According to HSE, V2Co3Ni [Cmmm] (under an applied pressure of 2.5 GPa) has a cell volume per atom of 10.7 A^3/atom.
At the HSE level, chalcopyrite CdSnAs2 [I-42d] shows a cell volume per atom of 28.3 A^3/atom.
At the PET-OMat-S (machine-learned potential) level, ScGaAlN3 [Imm2] (ε_[010] = -1.5%, uniaxial) shows a cell volume per atom of 9.9 A^3/atom.
At the r²SCAN level, NiAs-type scandium monotelluride (ε_[11-20] = +1.5%, uniaxial) shows a cell volume per atom of 25.8 A^3/atom.
At the LDA level, Ti3Pt2CoAl3 [P-62m] shows a cell volume per atom of 14.5 A^3/atom.
According to LDA, NaZn2GaO4 [I-42m] (+2% biaxial strain in the (110) plane) has a cell volume per atom of 12.0 A^3/atom.
Experiment gives WO3 (P21/c) at ambient pressure a volume of 13.24 Å³/atom (diffraction). At the GGA-PBEsol level, tungstia [Pbcn] (under an applied pressure of 9 GPa) shows a cell volume per atom of 11.9 A^3/atom.
According to AM05, Mg4IrCu [I422] (under an applied pressure of 10 GPa) has a cell volume per atom of 16.0 A^3/atom.
At the r²SCAN level, Ga2AlP3 [P63mc] shows a cell volume per atom of 20.4 A^3/atom.
According to SCAN+rVV10, Mg2TiGeO6 [C2/m] has a cell volume per atom of 9.3 A^3/atom.
According to r²SCAN, Heusler MnCo2Ge (ε_[111] = +1.6%, uniaxial) has a cell volume per atom of 11.6 A^3/atom.
According to LDA, Na2ThBr6 [P-31m] has a cell volume per atom of 30.5 A^3/atom.